Simulation summary

perturbation theory (r²SCAN) predicts that orthorhombic KGaSbH (Pmn21) (temperature: 300, bands: hse06, carriers: electrons, doping: 19) has an electronic relative permittivity ε_el provided to AMSET of 6.9.
r²SCAN predicts that orthorhombic LuCoGe3 (Cmmm) has a total magnetic moment per atom of 0.00 μB/atom.
HSE06 predicts that monoclinic Hg2Br (C2/m) has a calculated lowest direct bandgap of 1.03 eV.
r²SCAN predicts that Th2N2I (I4/mmm) has an average volume per atom of 22.6 A^3/atom.
PBEsol gives orthorhombic YAlSi (Cmcm) a ΔH_f of -0.69 eV atom⁻¹.
r²SCAN+rVV10 gives Sc3In2Se4 (P-3m1) a theoretical density of 5.32 g cm⁻³, a signed distance to the hull of all other phases (positive above) of 141 meV/atom, a cohesive energy of 4.59 eV atom⁻¹ and a density of states at the Fermi level of 0.40 per eV per atom.
r²SCAN+rVV10 gives NaGaSeS (Fmmm) a lowest optic-mode frequency ω_opt,min of 44 cm^-1, a max. Gamma-point phonon frequency (incl. LO/TO splitting) of 376 cm^-1 and a Na vibrational wavenumber (in phase with its own images) of 124 cm^-1.
r²SCAN+rVV10 predicts that tetragonal LuPb2 (I4/mmm) has an average volume per atom of 27.4 A^3/atom. Measurements on LuPb2 (I4/mmm) find a volume of 30.03 Å³/atom (diffraction).
r²SCAN predicts that I-Cu2WSe4 has an average electron effective mass of 2.11 m_e.
r²SCAN gives monoclinic VIr2B2 (Cc) an average volume per atom of 10.8 A^3/atom.
optB86b-vdW gives orthorhombic SrMgH2F2 (Cmc21) an average volume per atom of 13.1 A^3/atom.
r²SCAN predicts that rhombohedral Ni3CdBiS2 (R-3m) has a signed distance to the hull of all other phases (positive above) of 43 meV/atom and a density of states at the Fermi level of 0.35 per eV per atom.
r²SCAN predicts that perovskite KMgF3 (Pm-3m) has a clamped-ion dielectric permittivity ε(∞) of 2.03, a min. optical phonon freq. (Γ point) of 159 cm^-1 and a max. Gamma-point phonon frequency (incl. LO/TO splitting) of 567 cm^-1. Experiment gives KMgF3 (Pm-3m) an electronic permittivity of 1.85 (single crystal, infrared reflectivity at room temperature).
r²SCAN gives cubic Sc3GeB (Pm-3m) a theoretical density of 3.82 g cm⁻³, a signed distance to the hull of all other phases (positive above) of 171 meV/atom, a cohesive energy of 5.02 eV atom⁻¹ and a density of states at the Fermi level of 0.22 per eV per atom.
r²SCAN predicts that monoclinic PdTe5 (P2/m) has an average volume per atom of 29.6 A^3/atom.
r²SCAN, of the electrons alone, at long wavelengths predicts that CsInO (R3m) has an optical birefringence of 0.323 and a refractive index of 2.621.
r²SCAN+rVV10 predicts that orthorhombic Rb2AgBr3 (Pnma) has an energy separation between the highest and second-highest valence bands at the VBM k-point of 0.04 eV, a smallest vertical gap to the next band up among states near the conduction band edge of 0.36 eV, a minimum VB1–VB2 splitting over states near the VBM of 0.00 eV, an energy of the lowest opposite-spin conduction state above the conduction band minimum of 0.00 eV, a splitting between the spin-up and spin-down valence band maxima of 0.00 eV and an average effective mass of the heavier carrier of 8.32 m_e.
r²SCAN+rVV10 predicts that orthorhombic Lu2NiSn6 (Cmmm) has a total magnetic moment per atom of 0.00 μB/atom.
r²SCAN gives Na2CO3 (Cc) a theoretical density of 2.61 g cm⁻³, a signed distance to the hull of all other phases (positive above) of -236 meV/atom and a cohesive energy of 4.93 eV atom⁻¹. Measurements on Na2CO3 (C2/m) find a density of 2.533 g/cm³ and a cohesive energy of 2809.5 kJ/mol (298 K).
PBEsol gives D022 TiAl3 an electron–phonon coupling constant times mean square phonon energy of 173 meV² and a logarithmic average phonon frequency ω_log of 29.9 meV.
r²SCAN predicts that rhombohedral LaCo4Si3P9 (R3) has a theoretical density of 5.08 g cm⁻³, a cohesive energy of 4.56 eV atom⁻¹ and a density of states at the Fermi level of 0.013 per eV per atom.
r²SCAN predicts that tetragonal LiTi2Rh4In (P4/mmm) has an ω_log (r2SCAN) of 17.9 meV and an electron–phonon coupling constant times mean square phonon energy of 43 meV².
r²SCAN gives CrB-type ThCo a ΔH_f of -0.17 eV atom⁻¹.
r²SCAN+rVV10, quasi-harmonic to first order predicts that KNaTe (Pnma) has an α_V/3 at 300 K (r2SCAN) of 27.0 ×10⁻⁶ K⁻¹, a Grüneisen γ (300 K, r²SCAN) of 1.30 and a constant-volume thermal pressure coefficient at 300 K from the r2SCAN functional of 1.58 MPa/K.
HSE06 gives Ra2SmTaO6 (Fm-3m) (remark: 4f levels left out) a calculated band-gap energy of 4.97 eV.
HSE06 gives PbSn2Cl6 (Pnma) a calculated band-gap energy of 3.92 eV.
r²SCAN gives monoclinic Li4Ge5O12 (C2/c) an energy separation between the highest and second-highest valence bands at the VBM k-point of 0.03 eV, a smallest vertical gap to the next band up among states near the conduction band edge of 1.09 eV, a minimum VB1–VB2 splitting over states near the VBM of 0.00 eV, an energy of the lowest opposite-spin conduction state above the conduction band minimum of 0.00 eV and a splitting between the spin-up and spin-down valence band maxima of 0.00 eV.
r²SCAN gives RbReO4 (I-4) a theoretical density of 5.16 g cm⁻³. Measurements on RbReO4 (H0_4, I41/a) find a density of 4.99 g/cm³.
r²SCAN gives TaWB2 (Amm2) (wavelength: 633, thickness: 10) a smallest eigenvalue of the plasma frequency tensor of 5.72 eV, a reflectance at 633 nm of 58 %, a plasmonic quality factor −ε_1/ε_2 at 633 nm of 0.27, a color coordinate L* of 78, an a* (+ red, − green) of 1 and a CIELAB yellow-blue coordinate b* of 6.
r²SCAN+rVV10 gives trigonal NaCaScBr6 (P312) a total magnetic moment per atom of 0.00 μB/atom.
r²SCAN predicts that Rb3Ta(O2)4 (I-42m) has a total magnetic moment per atom of 0.00 μB/atom.
r²SCAN+rVV10 predicts that HgPt3S4 (P21/c) has a calculated lowest direct bandgap of 1.37 eV.